Calculations on InGe3O6H3 in R3m with r2SCAN yield a calculated density of 3.865 g cm⁻³, a ⟨dNN⟩ of 1.407 Å, a lattice constant a of 11.44 Å, a lattice parameter c of 4.912 Å and a ⟨dNN⟩ (In site, 6-fold coordination) of 2.171 Å.
Calculations on tetragonal ZrPt6Ag in P4/mmm (-1.2% (001) biaxial strain) with PBEsol yield a density of states N(E) averaged over approximately EF ± 0.2 eV of 0.811 states/eV per atom, a strain energy of 4.026 meV per atom and a ⟨σ∥⟩ (tension positive) of -3.657 GPa.
With PBEsol+DMFT, we obtain for monoclinic HfNbSe2Te2 in C2/m (-0.5% (100) biaxial strain) a largest persistent d-electron local moment in the paramagnet of 0.275 μ_B, a largest unscreened (instantaneous) d-shell local moment of 1.756 μ_B and a mass enhancement m*/m of 1.135.
With PBEsol, we obtain for rock-salt TaC in Fm-3m a volume of 11.0 Å^3/atom. Experimentally, it has a volume of 11.04 Å³/atom (diffraction).
Calculations on ScCoNiGe2 in I-4m2 with SevenNet-0 (machine-learned potential) yield a bulk modulus B0 of 133 GPa.
Calculations on rhombohedral CdGeCl6 in R-3 (using the CdSnCl6 cell parameters) with mBEEF (remark: doubtful) yield a hole eff. mass (directional harmonic avg.) of 2.635 mₑ.
Calculations on Cd2HgS3 in Cc with PET-OMat-S (machine-learned potential) yield a Voigt–Reuss–Hill shear modulus of 17.45 GPa, a modulus of elasticity (Hill average) of 47.08 GPa, a Poisson's ratio (Hill) of 0.349, a longitudinal acoustic velocity (polycrystalline average) of 3.709 km s⁻¹, an aggregate shear-wave velocity VS of 1.787 km s⁻¹ and a θD^el of 200.8 K.
Calculations on YCo in Cmcm with PBEsol yield a volume of 19.2 Å^3/atom.
With HSE06, we obtain for rhombohedral Zr2GaB in R-3m (-0.5% (11-20) biaxial strain) a computed band gap Eg of 0.00 eV.
Calculations on rhombohedral KOsBr6 in R-3m (1 GPa) with r2SCAN yield a net magnetization of 0.38 μ_B/atom.
With vdW-DF-C09, we obtain for RuPt in P4/mmm (+1.12% shear strain between [001] and [100]) a computed band gap Eg of 0.00 eV.
Calculations on cubic MgZrPdCd in F-43m with r2SCAN (remark: without LO-TO splitting) yield a highest phonon wavenumber at q = 0 (without LO–TO splitting) of 241 1/cm.